DFT results

- Pt1 Se2 (Pa-3): r2SCAN meta-GGA average DOS within approximately ±0.4 eV of the Fermi level 0.589 states/eV per atom
- Al3 Co1 Ir1 Pt1 (P4mm), (110) slab, 4.1-Å-thick slab: DFT (PBEsol) average nearest-neighbor distance 2.443 Å, vertical distance between the film's topmost and bottommost nuclei 2.441 Å, shortest interatomic distance d_min 2.329 Å
- Se4 Sn1 Ti1 (P2/m), two-dimensional (2D) nanosheet, 1-layer-thick film: PBE+D3(BJ) cleaving energy 0.42 J/m2
- FePt2Ni (P4/mmm): PW91 average DOS within approximately ±0.4 eV of the Fermi level 0.918 states/eV per atom, degree of spin polarisation around EF -47.14 %, largest atomic spin magnetic moment 3.212 Bohr magnetons
- ordered GaAs0.5P0.5 (Cm), (010) slab, 11.7-Å-thick slab: DFT (PBE) (remark: doubtful: it includes the strain energy of another functional's geometry) surface energy γ 0.55 J/m2
- ScAlAs2 (R-3m): DFT (PBE) average DOS within approximately ±0.4 eV of the Fermi level 0.228 states/eV per atom
- diamond cubic Sn, (110) slab, 11.6-Å-thick slab passivated with hydrogen: PW91 electron affinity (EA) 4.48 eV
- PbTa3C2Ge2 (Cmm2): DFT (PBE) mass per unit volume 9.389 g/cm3, average nearest-neighbor distance 2.271 Å, a-axis lattice constant 6.407 Å, lattice constant b 8.856 Å, c-axis lattice parameter 5.731 Å, average distance from Ta to its 2 nearest neighbors 2.035 Å
- Pb1 Pt2 Sn1 Ti2 (P-4m2): MACE-MPA-0 (machine-learned potential) mean atomic volume 20.7 Å3/atom
- As1 Bi1 Mn2 (P-6m2), (11-20) slab, 5.7-Å-thick slab: DFT (PBEsol) average DOS within approximately ±0.2 eV of the Fermi level 0.643 states/eV per atom, degree of spin polarisation around EF -4.76 %, largest atomic spin magnetic moment 3.265 Bohr magnetons
- Ga4PAs3 (P3m1), Al substituting for Ga (site 3 of 4), 1 in 16: HSE06@PBE theoretical widest DOS gap near the Fermi level EF 1.212 eV, theoretical energy gap between occupied and unoccupied states 1.212 eV; vs experimental value: Ga4PAs3 (alloy, F-43m): band gap = 1.72 eV (film, photoluminescence)
- ordered Sn0.125Ge0.625Si0.25 (P3m1), neutral tin vacancy, 32-site supercell: GFN1-xTB (tight binding) average DOS within approximately ±0.4 eV of the Fermi level 0.319 states/eV per atom
- Nb3 O8 Ti1 (Cmmm): DFT (PBE) mean atomic volume 11.7 Å3/atom
- Al1 As1 In2 Sb2 (P3m1), cadmium dopant on an indium site (next to 1 As and 3 Sb), site fraction 1/8: DFT (PBE) energy of substitution 0.43 eV
- Ag4 K2 S3 (C2/m): r2SCAN meta-GGA ΔHf -0.61 eV/atom
- Al2SeS (P3m1), sheet, 4 layers: DFT-LDA E_vac − E_VBM 5.77 eV
- S1 Se1 Sn1 (P1): HSE06@PBE theoretical lowest direct band-gap energy E_dir 1.653 eV
- LiPd2Sb (Fm-3m), (110) surface, 6.8 Å film: r2SCAN meta-GGA vacuum work function 4.25 eV
- C4 Nb1 Ti3 (Pm-3m): DFT (PBEsol) bulk elastic modulus 283 GPa
- ordered HfS0.5Se0.5Te (P3m1), nitrogen dopant on a sulfur site, site fraction 1/4: PBE+D3(BJ) a-axis lattice constant 3.729 Å, c-axis lattice parameter 12.64 Å, average distance from the dopant site to its 3 nearest neighbors 2.066 Å, relative change in mean atomic volume -1.852 %
- ordered CdS0.5Se0.5 (Cm): DFT (PBE) (remark: doubtful) direction-averaged optical dielectric constant 7.524, long-wavelength index of refraction (isotropic average) 2.743; vs experimental value: CdS0.5Se0.5 (alloy, P63mc): refractive index = 2.35 (film, transmission)
- Nb1 Se1 Te1 (P-6m2), bismuth dopant on a selenium site (site 1 of 2), site fraction 1/12: PBE+D3(BJ) (remark: doubtful: the average over energy may be far from the value at the Fermi level itself, and can even change the other way) average DOS within approximately ±0.4 eV of the Fermi level 0.812 states/eV per atom
- AgP2VSe6 (C2): MACE-MPA-0 (machine-learned potential) (remark: doubtful: it includes the strain energy of another functional's geometry) ΔHf -0.26 eV/atom
- C1 Hf1 W1 (P3m1), (11-20) slab, 7.7-Å-thick slab: DFT (PBEsol) average DOS within approximately ±0.2 eV of the Fermi level 0.699 states/eV per atom
- AuGaAl (P4mm), (110) surface, 10.8 Å film: DFT (PBEsol) average nearest-neighbor distance 2.576 Å, vertical distance between the film's topmost and bottommost nuclei 8.883 Å, shortest interatomic distance d_min 2.449 Å
- ilmenite-type MnNiO3, neutral manganese vacancy, 40-site supercell: DFT (PBEsol) net μ_spin per cell 7 Bohr magnetons, largest atomic spin magnetic moment 2.441 Bohr magnetons
- B1 InN: r2SCAN meta-GGA (remark: doubtful: the average over energy may be far from the value at the Fermi level itself, and can even change the other way) average DOS within approximately ±0.4 eV of the Fermi level 0.076 states/eV per atom
- ordered Hf0.5Ti0.5NbO4 (C222): DFT (PBE) ΔHf -2.90 eV/atom
- Cr1 K1 O2 (C2/m), neutral interstitial hydrogen, 32-site supercell: DFT (PBEsol) theoretical widest DOS gap near the Fermi level EF 0.870 eV, theoretical energy gap between occupied and unoccupied states 0.870 eV
- Ti4GaAlC2 (P-6m2), B substituting for C, 1 in 8: MACE-MPA-0 (machine-learned potential) energy of substitution 1.46 eV
- Br1 Hf1 N1 (Pmmn), neutral nitrogen-on-bromine antisite defect, 24-site supercell: HSE06 hybrid DFT (remark: doubtful) theoretical widest DOS gap near the Fermi level EF 1.617 eV
- cubic Ag2O, (111) slab, 5.4-Å-thick slab: DFT-LDA electron affinity (EA) 5.10 eV